| Crystal | Space group | Case | observed | Theory | Result |
|---|---|---|---|---|---|
| wurtzite magnesium telluride | - | (0001)-plane biaxial strain: +3%, cell clamped out of plane | unstrained MgTe (β, wurtzite, P63mc): band gap = 3.49 eV (direct) | B1WC | calculated lowest direct bandgap 2.995 eV; strain energy Es 15.18 meV/atom; average in-plane stress (tensile positive) 2.327 GPa |
| InAlN2 | R3m | +3% biaxial strain in the (10-10) plane | Al0.5In0.5N (alloy, wurtzite, P63mc): optical gap = 2.56 eV (film, sputtered on sapphire, degenerate n-type 10^20-10^21 cm-3, Burstein-Moss shifted) | HSE06 | calculated lowest direct bandgap 1.538 eV |
| digallium tritelluride | I41md | - | - | HSE06 | calculated lowest direct bandgap 1.890 eV |
| GeH6K2O6 | R-3 | with the lattice vectors of K2H6PbO6 | - | HSE06 | calculated lowest direct bandgap 5.880 eV |
| Al4Ga3P7 | I-4m2 | - | - | LC-ωPBE | calculated lowest direct bandgap 6.667 eV |
| strontium zinc oxide | R-3m | - | SrZnO2 (Pnma): band gap = 3.95 eV (nanostructure, optical absorption edge) | HSE06 | calculated lowest direct bandgap 4.419 eV |
| Be3MgS2Se2 | R3m | - | - | DD-r2SCANH | calculated lowest direct bandgap 4.536 eV |
| Br2CsIn | R-3m | +1.5% biaxial strain parallel to (0001) | - | r2SCAN | calculated lowest direct bandgap 3.208 eV |
| ClLaO3Se | P21/m | - | - | HSE06 | calculated lowest direct bandgap 6.374 eV |
| ordered Cd0.6Zn0.4Se0.4Te0.6 | Imm2 | -2% biaxial strain parallel to (010) | - | HLE16 | calculated lowest direct bandgap 1.509 eV |
| zinc-blende CdS | F-43m | - | band gap = 2.4 eV (sphalerite) | SCAN+rVV10 | calculated lowest direct bandgap 1.458 eV |
| AsMgNaO4 | I-4 | - | - | PBEsol | calculated lowest direct bandgap 3.994 eV |